Simulation summary

monoclinic Bi4AsO4I (C2/m), uniaxially strained by +0.75% along [001] by PBEsol -> calculated bandgap 0.00 eV
tetragonal CoCuSr2O6 (P4/mmm), uniaxially strained by -2% along [100] by PBEsol -> net magnetic moment μ 0.30 Bohr magnetons per atom
monoclinic ordered W0.5Mo0.5O3 (P21) by r2SCAN -> unit-cell parameter a 3.931 Å, unit cell dimension b 7.432 Å, lattice parameter c 7.539 Å, D_calc 5.665 g/cm^3, avg. NN distance rNN 1.780 Å, β (conventional cell) 90.04 deg
trigonal AlLaO3 (P3m1) by LDA -> V/N 12.8 Å³/atom [lab value: AlLaO3 (Pm-3m): volume 11.11 Å³/atom (diffraction)]
trigonal Sn2TiS2Se4 (P3m1), +2% uniaxial deformation along [11-20], cell otherwise fixed by LDA -> strain energy per atom 3.403 meV atom⁻¹, uniaxial normal stress (compression negative) 2.295 GPa
FeCoPtNi (Pmmm), +1.6% biaxial strain in the (001) plane, other dimensions held by PBE -> D(E) averaged from about 0.2 eV below to about 0.2 eV above EF 0.738 states/eV per atom, ⟨vF⟩ 3.281 10⁵ m/s, spin polarisation near the Fermi level -54.79 %, maximum local spin moment 2.943 μB, strain energy per atom 8.796 meV atom⁻¹, ⟨σ∥⟩ (tension positive) 6.823 GPa
CsCl-type RuSi (Pm-3m), +3.6% shear strain between [001] and [110] by r2SCAN (remark: without LO-TO splitting) -> top zone-centre optical mode 281 cm-1
cubic ordered CaZr0.5Hf0.5O3 (Fm-3m) by r2SCAN -> electron effective mass m* 0.52 m_0